Computed values

Q: What does MACE-MPA-0 (machine-learned potential) give for cristobalite-type GeO2 in #92?
A: The mean atomic volume is 16.1 Å³ per atom.
Measurements on GeO2 (P42/mnm) find a volume of 9.26 Å³/atom (diffraction).

Task: estimate the PBEsol result for the Fe-Ni compound Fe3Ni2 in #123 (+2% equibiaxial strain in (001)).
Answer: total magnetic moment per atom 1.77 μ_B/atom
In the lab, unstrained Fe0.6Ni0.4 (alloy, Fm-3m) shows a saturation moment per atom of 1.82 μB.

Q: What does r2SCAN give for Heusler TiCo2Sn in #225 (remark: without LO-TO splitting)?
A: The ω_max(Γ) is 235 1/cm.

Q: What does PBEsol give for the Ni-Cu-Al compound NiCuAl in #107 (-2% equibiaxial strain in (100)) (remark: doubtful)?
A: The average in-plane normal stress (+ tensile, − compressive) is -0.282 GPa.

Task: estimate the LDA result for a 2D form of HfSSe (in-plane εxx = εyy = -0.5%).
Answer: EA 5.28 eV

Task: estimate the PBE result for Ca2Co3Sb4 (calcium cobalt antimonide) in #139.
Answer: lattice parameter along the a axis 4.361 angstrom and lattice constant c 40.60 angstrom

Task: estimate the MACE-MPA-0 (machine-learned potential) result for the Ag-Ru compound AgRu in #59.
Answer: mean atomic volume 15.6 Å³ per atom

Q: What does MACE-MPA-0 (machine-learned potential) give for wurtzite CuCl?
A: The mean atomic volume is 20.1 Å³ per atom.
Measurements on it find a volume of 21.25 Å³/atom (diffraction).

Task: estimate the PBEsol result for YInN2 (yttrium indium nitride) in #164 (under 2 GPa pressure).
Answer: conduction-band effective mass 0.31 m₀

Task: estimate the PBEsol result for YSc2Al3N6 (yttrium scandium aluminum nitride) in #12.
Answer: E_form -1.53 eV per atom

Task: estimate the PBE+D3(BJ) result for AuAgO8Br2 in #160 (under 3 GPa pressure).
Answer: mean atomic volume 17.7 Å³ per atom

Q: What does PBEsol give for Pb2SnNbO6 (lead tin niobium oxide) in #123?
A: The mean atomic volume is 13.5 Å³ per atom.

Q: What does vdW-DF-cx give for the Mo-Mn-Co compound MoMn6Co in #187?
A: The density of states within about 0.2 eV of the Fermi energy is 1.338 states/eV per atom.

Task: estimate the PBE result for ordered Ge0.2Si0.8C in #119.
Answer: transverse sound velocity vt of the polycrystalline aggregate 6.877 km/s and ΘD (elastic) 1018 K

Q: What does PBE+U give for Na3BiCo2O6 (sodium bismuth cobalt oxide) in #12?
A: The highest spin moment of any atom is 2.720 μ_B.

Task: estimate the PBEsol result for MgCd2ZnS4 in P3m1 (-2.4% uniaxial strain along [11-20]) (remark: without LO-TO splitting).
Answer: ω_max(Γ) 377 1/cm

Q: What does LDA give for the Ti-Mo compound TiMo in #65?
A: The density of states within about 0.2 eV of the Fermi energy is 1.176 states/eV per atom and the ⟨vF⟩ is 4.523 10⁵ m/s.

Q: What does PBEsol give for TiHf2NbO8 (titanium hafnium niobium oxide) in #65?
A: The highest spin moment of any atom is 0.441 μ_B.

Q: What does MACE-MPA-0 (machine-learned potential) give for CaTi2SnO6 (calcium titanium tin oxide) in #225 (remark: without LO-TO splitting)?
A: The ω_max(Γ) is 833 1/cm.

Task: estimate the revTPSS result for SrPbTi2O6 (strontium lead titanium oxide) in #123 (remark: doubtful).
Answer: hole effective mass (harmonic mean over directions) 1.398 m₀

Q: What does PBE give for ordered Sn0.5Ge0.5O2 in #65 (under uniaxial strain of +1.5% in the [100] direction)?
A: The lattice parameter along the a axis is 6.625 angstrom, the unit cell dimension b is 6.659 angstrom, the lattice constant c is 3.066 angstrom, the density is 6.269 g/cm3, the mean nearest-neighbour distance is 1.965 angstrom and the shortest Ge nearest-neighbour distance is 1.940 angstrom.

Task: estimate the rev-vdW-DF2 result for TiGeO4 in #115.
Answer: calculated bandgap energy 1.91 eV

Q: What does PBEsol give for Sr2HfTiO6 in Amm2?
A: The lattice parameter along the a axis is 7.920 angstrom, the unit cell dimension b is 5.695 angstrom, the lattice constant c is 5.738 angstrom, the density is 6.385 g/cm3 and the mean nearest-neighbour distance is 2.072 angstrom.

Task: estimate the PBE result for the Ni-Zn-Sn compound NiZnSn2 in #164 (-1% equibiaxial strain in (0001)).
Answer: lowest optical-branch frequency at the BZ center (negative for an imaginary mode) 115.6 1/cm